DFT results

* ZnGaAlS4 (zinc gallium aluminum sulfide) (space group I-4, No. 82): DFT (LDA) volume 20 Å³ per atom
* ordered Mg0.5Zn0.5O (space group P3m1, No. 156), +1% [0001] uniaxial strain: rigid-ion Morse (force field) volume 12 Å³ per atom
* body-centered cubic Mo: SCAN volume 16 Å³ per atom [expt.: volume 15.57 Å³/atom (diffraction)]
* cubic TiH2, -1.2% [111] uniaxial strain: DFT-r2SCAN volume 7 Å³ per atom [expt.: unstrained TiH2 (Fm-3m): volume 7.42 Å³/atom (diffraction)]
* HfV3C4 (hafnium vanadium carbide) (space group C2/m, No. 12): GFN1-xTB (tight binding) volume 9 Å³ per atom
* ordered SnS0.5Se1.5 (space group P-3m1, No. 164), (0001) plane strained biaxially by +0.5%: PBE+D3(BJ) volume 25 Å³ per atom
* LiCdH2 (space group P4/mmm), at 10 GPa: DFT-PBEsol volume 10 Å³ per atom
* Pb2ZrTiO6 (lead zirconium titanium oxide) (space group P4/mmm, No. 123): DFT-PBEsol volume 13 Å³ per atom